When Sr₂Ge₃Se₈ (C2/m, monoclinic) (under 2 GPa pressure) is calculated with HSE06, the calculated minimum direct band gap is 0.536 eV.

We ran r2SCAN on Ag4TiTe4 (I-42m) and found that its calculated minimum direct band gap is 1.319 eV.

We ran DSH on cotunnite (plumbous chloride) (under +1.5% shear between [010] and [100]) and found that its calculated minimum direct band gap is 5.801 eV. Experimentally, unstrained PbCl2 (orthorhombic, Pnma) has a band gap of 4.88 eV (298 K).

We ran HSE06+D3(BJ) on C₆H₈N₂O₂ (P2₁/c, monoclinic) (under 4.5 GPa pressure) and found that its calculated minimum direct band gap is 3.181 eV.

We ran PBEsol on scheelite LuNbO4 (I41/a) and found that its calculated minimum direct band gap is 3.808 eV.

When Ca₂B₂SiO₇ (P4̄2₁m, tetragonal) ([100] axis strained uniaxially by +1%) is calculated with PBE0, the calculated minimum direct band gap is 8.521 eV.

We ran PBEsol0 on BiN₂F₅ (Immm, orthorhombic) ((100) biaxial strain, ε = +3%) and found that its calculated minimum direct band gap is 5.375 eV.

When C₁₄H₁₀N₄O₄ (P1̄, triclinic) is calculated with DSH, the calculated minimum direct band gap is 6.749 eV.

When InGaAl2BSb5 (Cm) is calculated with HSE06, the calculated minimum direct band gap is 0.649 eV and the m_h* (harmonic average over directions) is 0.142 m_0.

When alpha-cristobalite GeO2 (P41212) (+2% uniaxial strain along [100], other dimensions held) is calculated with DD-RSH-CAM, the calculated minimum direct band gap is 8.289 eV. Experimentally, unstrained GeO2 (rutile, P42/mnm) has a band gap of 4.6 eV (single crystal, spectroscopic ellipsometry).

When Ge2SnSiO8 (Pmmm) (+2% uniaxial strain along [001]) is calculated with optB86b-vdW, the calculated minimum direct band gap is 1.571 eV.

When bismuthinite (bismuth sulphide) ([001] axis strained uniaxially by -1%) is calculated with M06, the calculated minimum direct band gap is 2.821 eV. In experiments on Bi2S3 (Pnma), the smallest direct gap is 1.7 eV (electrodeposited film).

We ran HSE06 on Na₂ZnSiTe₄ (I4̄, tetragonal) (remark: doubtful: it relaxed to a cell whose proportions differ from the given one's by over 8%) and found that its calculated minimum direct band gap is 2.617 eV and its m_h* (harmonic average over directions) is 0.445 m_0.

When As3SbSTe5 (R3m) is calculated with HSE06+D3(BJ), the calculated minimum direct band gap is 0.271 eV.

When C₁₀H₈As₃O₆Nb (C2, monoclinic) is calculated with rVV10, the calculated minimum direct band gap is 1.628 eV.

When In4GaAs5 (I-4) (on the lattice of In4GaP5) is calculated with HSE06, the calculated minimum direct band gap is 1.207 eV. As measured, In0.8Ga0.2As (alloy, zinc blende, F-43m) has a band gap of 0.52 eV (film, 300 K, photoluminescence).

When tin bromide (Sn₃Br₈) (P2₁/c, monoclinic) is calculated with CAM-B3LYP, the calculated minimum direct band gap is 4.388 eV.

When C₆H₄F₈N₂O₆ (P1̄, triclinic) ((100) biaxial strain, ε = +0.8%) is calculated with HISS, the calculated minimum direct band gap is 7.376 eV.

We ran HSE06 on Ag₂Al₂S₃Te (C2, monoclinic) ([001] axis strained uniaxially by -0.8%) and found that its calculated minimum direct band gap is 2.652 eV, its strain energy per atom is 0.199 meV/atom and its uniaxial normal stress (compression negative) is -0.331 GPa.

When CSi5 (P2/c) is calculated with HSE06, the calculated minimum direct band gap is 0.341 eV.

When BSc₃N₄ (Imm2, orthorhombic) is calculated with HSE12s, the calculated minimum direct band gap is 2.822 eV.

When BeO (P42/mnm) (+1% biaxial strain in the (001) plane, other dimensions held) is calculated with PBE0@PBE, the calculated minimum direct band gap is 9.636 eV. In the lab, unstrained BeO (P63mc) shows a band gap of 10.6 eV.

When Y₂C₃N₆ (C2/m, monoclinic) ((001) biaxial strain, ε = -1.2%) is calculated with r2SCAN, the calculated minimum direct band gap is 2.936 eV.

We ran HSE06 on SbO2 (C2/c) (on the lattice of BiO2) and found that its calculated minimum direct band gap is 2.827 eV. Measurements on unstrained SbO2 (Pna21) find a band gap of 3.26 eV (powder, UV-vis absorption at room temperature).